FeSi-type OsSi (P213): calculated and measured properties

Lattice constant a: calculated: revPBE+D3 4.711 Å; GGA-PBEsol 4.749 Å; r²SCAN+D3 4.735 Å; r²SCAN+rVV10 4.746 Å; r²SCAN 4.764 Å; r²SCAN+D4 4.744 Å; MS2 4.733 Å; GGA-PBE 4.793 Å; HSE 4.74 Å; optB88-vdW 4.815 Å; revTPSS 4.728 Å; DFT-LDA 4.721 Å; PBE0 4.74 Å; r²SCAN-L 4.788 Å | lab: 4.729 Å
Volume: calculated: BEEF-vdW 13.7 Å³/atom; PBE0 13.31 Å³/atom; DFT-LDA 13.15 Å³/atom; vdW-DF3-opt2 13.62 Å³/atom; r²SCAN 13.47 Å³/atom; r²SCAN+D4 13.35 Å³/atom; HSEsol 13.1 Å³/atom; rev-vdW-DF2 13.65 Å³/atom; r²SCAN-L 13.72 Å³/atom; AM05 13.21 Å³/atom; GGA-PBE 13.73 Å³/atom; optB86b-vdW 13.63 Å³/atom; revPBE+D3 13.07 Å³/atom; PET-OMat (a learned potential that was trained on PBE), at its own relaxed structure and not DFT's 13.78 Å³/atom | lab: 13.22 Å³/atom (diffraction)